Simulation summary

At the SevenNet-0 (machine-learned potential) level, LaY4P5 (100) (space group Immm) (8.0 Å thick film) shows a surface energy of 1.33 J/m2. According to HSE06, RhCo3 (space group Pm-3m) has a calculated band gap of 0.00 eV. According to SevenNet-l3i5 (machine-learned potential), K2NaIrH6 (space group Fm-3m) has a volume of 13.3 Å³/atom. At the r2SCAN level, CdSn3Se4 (10-10) (space group R-3m) (6.0 Å thick film) shows a mean distance to the nearest neighbour of 2.672 Å, a distance between the film's outermost nuclei of 5.602 Å and a shortest distance between two atoms of 2.547 Å. According to HISS, Mn replacing Fe (next to 3 Co, 6 Fe and 3 Ni) in Fe2Co5Ni3 (space group P3m1) (25% Mn doping) has a density of states within about 0.4 eV of the Fermi level of 0.267 states/eV per atom, a spin polarisation near the Fermi level of -26.89 %, a net spin moment of the cell of 36.22 μB and a largest spin moment on one atom of 3.705 μB. According to LDA, Pd5Se (100) (space group C2/m) (15.4 Å thick film) has a density of states within about 0.2 eV of the Fermi level of 0.987 states/eV per atom. According to HSE12s, Pu4SbP3 (space group Pm-3m) (remark: doubtful: it includes the strain energy of another functional's geometry) has an energy of mixing from PuSb and PuP in the Fm-3m structure of 3.151 meV/atom. According to HSE06, CaYPt4Sn2 (11-20) (space group P-6m2) (4.5 Å thick film) has a calculated band gap of 0.00 eV. At the LDA level, Ti2RhNiSb2 (11-20) (space group R3m) (4.2 Å thick film) (remark: doubtful: it includes the strain energy of another functional's geometry) shows a surface energy of 1.70 J/m2. According to r2SCAN, a neutral S vacancy (next to 1 Cd and 3 Zn) in ordered Cd0.4Zn0.6S0.6Se0.4 (space group Cm) (30-atom simulation cell) has a mean outward shift of the defect site's first shell of neighbours of 0.018 Å and a largest shift of a host atom of 0.777 Å. According to r2SCAN, Ga2AlN3 (space group P-4m2) has a calculated widest gap near the Fermi level of 2.878 eV and a calculated gap between filled and empty levels of 2.878 eV. When Ga2AlN3 (alloy, P63mc) is measured, the band gap is 4.09 eV (film, photoluminescence peak). At the PBEsol level, O substituting for Cl in Cs2NaYbCl6 (space group Fm-3m) (1 in 24) (remark: doubtful) shows a density of states within about 0.4 eV of the Fermi level of 0.525 states/eV per atom.